DFT results

RPBE run on Eu9MgB20O41S2 (No. 176) (remark: it relaxed far from the starting structure) finished: a-axis length = 8.446 Å, lattice parameter c = 25.544 Å
rVV10 run on lithium palladium boride Li2Pd3B (No. 212) finished: a-axis length = 6.859 Å [measured: a = 6.7 Å (polycrystal, electron diffraction)]
r2SCAN0 run on calcium zinc oxysulfide (No. 186) finished: a-axis length = 3.748 Å, lattice parameter c = 11.324 Å [measured: a = 3.757 Å (hexagonal)]
r²SCAN run on Pb4(BO3)2(SO4) (No. 14) finished: a-axis length = 6.981 Å, lattice parameter b = 15.923 Å, lattice parameter c = 9.578 Å, β angle = 109.67 degrees
HSE06+D3 run on Na2Te (Fm-3m) finished: a-axis length = 7.071 Å [measured: a = 7.33 Å (CaF2 type)]
r2SCANh run on ordered Mg0.75Cd0.25 (No. 194) finished: a-axis length = 6.308 Å, lattice parameter c = 4.973 Å [measured: a = 6.31, c = 5.08 Å (D0_19)]
rVV10 run on barium boride (No. 221) finished: a-axis length = 4.275 Å [measured: a = 4.28 Å (CaB6 type, X-ray diffraction)]
rev-vdW-DF2 run on CsSbS2 (No. 14) finished: a-axis length = 7.557 Å, lattice parameter b = 9.747 Å, lattice parameter c = 7.169 Å, β angle = 102.38 degrees [measured: a = 7.715, c = 7.059 Å (structure determination, on the paper's own axes)]